Simulation summary

## Y2Rh3Si (P63/mmc)
PBEsol results
density of states within about 0.4 eV of the Fermi level: 0.515 states/eV per atom

## IrNi3 (P4/mmm), Pt substituting for Ir, 1 in 8
PBEsol results
substitution energy: -0.11 eV

## hexagonal LiCdBO₃, substitutional indium impurity at the cadmium site (In_Cd), sublattice concentration 1/6
r2SCAN results
lattice constant a: 8.303 Å
lattice constant c: 3.295 Å
mean distance from the doped site to its 5 nearest neighbours: 2.211 Å
change in volume per atom: 1.063 %

## AgCd2AlS4 (I-42m)
HSE06 results
mean electron mass: 0.21 m_e

## TaNbO5 (Cm)
PBEsol results
transverse speed of sound in a polycrystal: 2.231 km/s
elastic Debye temperature: 285.9 K

## tetragonal Ru₄Au₅ intermetallic (I4/mmm, tetragonal)
HSEsol results
volume: 15.2 Å³/atom

## ZrSn3S7Se (Pm)
HSE06+D3 results
volume: 23.8 Å³/atom

## cubic HfNiPdSn intermetallic (F4̄3m, cubic)
PBEsol+DMFT results
calculated band gap: 0.00 eV

## tetragonal calcium rhodium silicide (CaRhSi) (P4/nmm, tetragonal), (100) surface, film thickness 6.1 Å
mBEEF results
work function: 3.60 eV

## monoclinic Sc₄InSeS₂ (P2/m, monoclinic)
HSE06 results
density of states within about 0.4 eV of the Fermi level: 0.362 states/eV per atom

## HfTiN (C2/m), neutral Ti-on-Hf antisite, 36-atom cell, from the pure elements
PET-OMat-S (machine-learned potential) results
defect formation energy: 0.08 eV

## monoclinic potassium tantalum oxide (KTaO₃) (C2/c, monoclinic), (110) surface, film thickness 7.8 Å
vdW-DF results
electron affinity: 1.49 eV

## rhombohedral sodium silver chloride (Na₄AgCl₅) (R3̄m, rhombohedral), (112̄0) surface, film thickness 7.9 Å
PBEsol results
surface energy: 0.32 J/m2

## Ti2Rh2CoCuAl2 (P-4m2), Ni substituting for Co, 1 in 4
r2SCAN results
lattice constant a: 4.250 Å
lattice constant c: 6.024 Å
mean distance from the doped site to its 8 nearest neighbours: 2.610 Å
change in volume per atom: 0.126 %

## tetragonal Ti₄Ru₂NiAl₉ intermetallic (P4mm, tetragonal), neutral titanium monovacancy (V_Ti) (site 4 of 4), 32-atom supercell, referenced to the pure elements
r2SCAN+SOC results
remark: doubtful: it includes the strain energy of another functional's geometry
defect formation energy: 1.98 eV

## tetragonal rubidium silver bismuth chloride (Rb₂AgBiCl₆) (I4/m, tetragonal), (100) surface, film thickness 7.3 Å
HSE06 results
calculated band gap: 4.04 eV

## rhombohedral SnSb₂Te₄ (R3̄m, rhombohedral), substitutional rhenium impurity at the antimony site (Re_Sb), sublattice concentration 1/8
r2SCAN results
remark: doubtful: it includes the strain energy of another functional's geometry
substitution energy: 1.96 eV

## orthorhombic W₂C
PBEsol results
density of states within about 0.4 eV of the Fermi level: 0.476 states/eV per atom

## tetragonal CoGa₄Al intermetallic (I4/mcm, tetragonal), substitutional lead impurity at the aluminum site (Pb_Al), sublattice concentration 1/4
LDA results
density of states within about 0.4 eV of the Fermi level: 0.364 states/eV per atom

## monoclinic NiAu₂ intermetallic (C2/m, monoclinic), (001) surface, film thickness 13.4 Å
r2SCAN results
remark: doubtful: it includes the strain energy of another functional's geometry
surface energy: 1.04 J/m2

## tetragonal ordered Hf₀.₇₅Zr₀.₂₅C (110) (P4/mmm, tetragonal), film thickness 6.9 Å
SevenNet-l3i5 (machine-learned potential) results
surface energy: 1.96 J/m2

## tetragonal ordered SrMg₀.₈Zn₀.₂ (P4/mmm, tetragonal)
MACE-MPA-0 (machine-learned potential) results
bulk modulus: 22 GPa

## SiTe₂, substitutional aluminum impurity at the silicon site (Al_Si) in a sheet, sublattice concentration 1/8
PBEsol results
work function: 4.99 eV

## In3GaP4 (R3m), Sb substituting for P (site 4 of 8), 1 in 24
GW (G₀W₀@r2SCAN) results
calculated widest gap near the Fermi level: 1.024 eV
calculated gap between filled and empty levels: 1.024 eV
expt.: In0.75Ga0.25P (P63mc): band gap 1.6 eV (nanostructure, 10 K, photoluminescence assigned to band-to-band emission)

## AgAl (C2/m), (100) surface, 4.1 Å film
r2SCAN results
surface energy: 1.12 J/m2

## orthorhombic barium yttrium palladium antimonide (Ba₂YPd₃Sb₄) (C222, orthorhombic), substitutional platinum impurity at the palladium site (Pt_Pd) (4-fold site), sublattice concentration 1/9
PBEsol results
substitution energy: 0.04 eV

## Sc4AgCu (P4/mmm), (110) surface, 9.1 Å film
HSE06 results
net moment: 0.11 μB/atom

## calcium gold antimonide (Ca₂Au₆Sb), (101̄0)-oriented film, with a thickness of about 11 Å, orientation given in the ordered crystal's own axes
PBEsol results
work function: 3.90 eV

## SrIn₂Bi intermetallic, (100)-oriented film, film thickness ~10 Å, plane indexed on the ordered lattice, Al replacing the outermost In atoms
HISS+SOC results
density of states within about 0.2 eV of the Fermi level: 0.427 states/eV per atom

## MgTiZn2 (Fm-3m), (110) surface, 4.5 Å film
HSE06 results
density of states within about 0.2 eV of the Fermi level: 0.665 states/eV per atom

## monoclinic In₅N₂P₃ (Cm, monoclinic), neutral native phosphorus interstitial (Pᵢ), 30-atom supercell, referenced to the pure elements
PBEsol+D3(BJ) results
remark: doubtful: it includes the strain energy of another functional's geometry
defect formation energy: 1.89 eV

## tetragonal calcium palladium copper germanide (Ca₂PdCu₄Ge₃) (P4̄m2, tetragonal), neutral germanium monovacancy (V_Ge) (5-fold site), 30-atom simulation cell
PBEsol results
density of states within about 0.4 eV of the Fermi level: 0.422 states/eV per atom